Simulation summary

[r2SCAN] BaCa7Nb8F48 [P1] (remark: the magnetic order is undecided): largest atomic moment = 0.49 μB, magnetisation = 0.08 T, lead of parallel spins over the best other order = 0.0 meV per magnetic atom
[r2SCAN] Ta2Co3Al [R-3m]: bulk modulus = 197 GPa
[r2SCAN+rVV10] PdTe3 [P2/m]: energy of formation = -0.24 eV per atom
[a learned potential, on slabs that it relaxed and DFT didn't] K3Mo4O12 [C2/m]: mean surface energy of the equilibrium shape, from slabs that a learned potential relaxed and DFT didn't = 0.49 J/m², share of the equilibrium shape on its main form of face, from slabs that a learned potential relaxed and DFT didn't = 33 %, flatness of the equilibrium shape, from slabs that a learned potential relaxed and DFT didn't = 1.19, elongation of the equilibrium shape, from slabs that a learned potential relaxed and DFT didn't = 1.24, sphericity of the equilibrium shape, from slabs that a learned potential relaxed and DFT didn't = 0.89
[r2SCAN] Ba2Mg2Pd3Ag12 [R-3m], (01-15) surface: surface energy = 0.91 J/m²
[HSE06] Mg6SeS5 [C2/m]: theoretical band gap = 3.53 eV
[r2SCAN] Y2BiO2 [Amm2], (100) facet (remark: perhaps lowered by a distortion): surface energy = 0.74 J/m²
[r2SCAN+rVV10] Hg10GeTcSe4S8 [P1]: energy of formation = -0.12 eV per atom
[r2SCAN] NiAg4Sn4 [P-6m2]: volume = 21.0 Å³ per atom
[r2SCAN+rVV10] Sc3CNCl2 [R3m]: barrier to sliding = 1.00 meV/Å²
[r2SCAN+rVV10] NbMoTe3I [C2/m], (100) facet: surface energy = 0.17 J/m²
[r2SCAN] AgAl12 [R-3], slab: large: adsorption energy of F by r2SCAN = -1.52 eV
[r2SCAN+U] Sn8W8O33 [P1]: volume = 13.7 Å³ per atom
[r2SCAN] LaPt4Hg [Cmmm]: density = 15.74 g/cm³, energy above competing phases = 137 meV/atom, cohesive energy = 5.24 eV/atom, states at Fermi level = 0.45 per eV per atom
[a search for hops corrected in HSE06 (with a learned potential, which alone relaxed some or all structures)] BaTcO3 [P63/mmc], ion: Cu, by: interstitial, directions: 1: migration barrier for interstitial Cu along the easiest path, by HSE06 = 2.79 eV
[r2SCAN] spinel trizirconium tetranitride: static permittivity = 88.4 [lab value: Zr3N4 (amorphous): static permittivity 36 (film, grown by atomic layer deposition)]
[an estimate of Ce³⁺'s light (PBEsol ΔSCF and a learned potential's force constants, scaled to measurement)] GdO(OH) (gadolinium oxide hydroxide) [P21/m]: estimated energy of Ce³⁺'s 5d-4f emission = 3.01 eV
[r2SCAN] Pd9Ge2Si2Te4 [Cm], (001) facet: surface energy = 0.07 J/m²
[r2SCAN] C15b PrMgNi4 (remark: 4f moments left out; the magnetic order is undecided): net moment = 0.11 μB per atom
[r2SCAN+rVV10] MgZn2Te3 [I-4m2]: volume = 29.8 Å³ per atom
[HSE06] Al4N5H3 [P3]: theoretical least direct gap = 5.05 eV
[r2SCAN] CsSc4GeN3 [Cmcm]: energy of formation = -1.51 eV per atom
[r2SCAN] BaSi2O2N2 [P21/c]: volume = 13.7 Å³ per atom [lab value: BaSi2O2N2 (Pbcn): volume 13.27 Å³/atom (diffraction)]
[r2SCAN] bixbyite diindium trioxide [Ia-3], (111) facet: surface energy = 1.01 J/m²
[r2SCAN+rVV10] Ni14In7WTe14 [P63/m], (0001) surface, no spin: surface energy = 0.67 J/m²
[r2SCAN] ZrGeSi [I41/amd], (114) surface: surface energy = 1.45 J/m²
[r2SCAN] GdAl23Si6O48 [Pm]: volume = 9.6 Å³ per atom
[r2SCAN] SrSiP2 [I-42d], (211) facet: surface energy = 0.83 J/m²
[r2SCAN] Hf2Nb2C3As [P63/mmc]: net moment = 0.00 μB per atom
[r2SCAN] Y2Zr2N3 [C2/m]: bulk modulus = 158 GPa
[r2SCAN+rVV10] PtGeSe [Pca21]: density = 10.45 g/cm³, energy above competing phases = -201 meV/atom, cohesive energy = 4.92 eV/atom [lab value: density 10.57 g/cm³ (X-ray density)]
[r2SCAN] ThGeO [Cmcm], (021) surface (remark: on (021), with the saddle 0.06 eV below the gas): barrier to splitting gaseous NH3 in r2SCAN = 0.00 eV